First-principles data

* tetragonal GeS<sub>2</sub> in I-42d, (001) biaxial strain, ε = -1.5%: HISS (remark: without LO-TO splitting) highest zone-center phonon 429 cm⁻¹
* tetragonal PdNiCo<sub>4</sub>Y<sub>6</sub> in I4/mmm, +1.2% [100] uniaxial strain: r2SCAN (remark: without LO-TO splitting) highest zone-center phonon 192 cm⁻¹
* rock-salt AgBr: PBEsol (remark: without LO-TO splitting) highest zone-center phonon 88 cm⁻¹; vs experimental value: highest zone-centre phonon 85 cm⁻¹ (25 K, far-infrared reflection)
* hexagonal MnSi<sub>2</sub> in P6<sub>4</sub>22: SevenNet-0 (machine-learned potential) (remark: without LO-TO splitting) highest zone-center phonon 364 cm⁻¹
* trigonal NiSrTeO<sub>6</sub> in P312, (0001)-plane biaxial strain: +3.6%, cell clamped out of plane: r2SCAN (remark: without LO-TO splitting) highest zone-center phonon 665 cm⁻¹
* RuRh2Pt in I-4m2, +0.5% uniaxial strain along [001]: PET-OMat-S (machine-learned potential) (remark: without LO-TO splitting) highest zone-center phonon 201 cm⁻¹
* 3R-Lu<sub>2</sub>CCl<sub>2</sub>, external pressure of 1.5 GPa: SevenNet-l3i5+D3(BJ) (machine-learned potential) (remark: without LO-TO splitting) highest zone-center phonon 455 cm⁻¹
* tetragonal PtCa<sub>3</sub>O<sub>4</sub> in I4/mmm: MACE-MPA-0 (machine-learned potential) (remark: without LO-TO splitting) highest zone-center phonon 653 cm⁻¹
* orthorhombic ZrHgCu<sub>2</sub>Se<sub>2</sub>Te<sub>2</sub> in Fmm2, (100)-plane biaxial strain: +2%, cell clamped out of plane: PET-OMat-S (machine-learned potential) (remark: without LO-TO splitting) highest zone-center phonon 234 cm⁻¹
* tetragonal MoZrN in P4/nmm, external pressure of 16 GPa: PBEsol (remark: without LO-TO splitting) highest zone-center phonon 619 cm⁻¹
* tetragonal In<sub>2</sub>AgPS<sub>2</sub> in I-4m2: PBEsol (remark: without LO-TO splitting) highest zone-center phonon 323 cm⁻¹
* monoclinic AgYTe<sub>2</sub> in P2/m: MACE-MPA-0 (machine-learned potential) (remark: without LO-TO splitting) highest zone-center phonon 165 cm⁻¹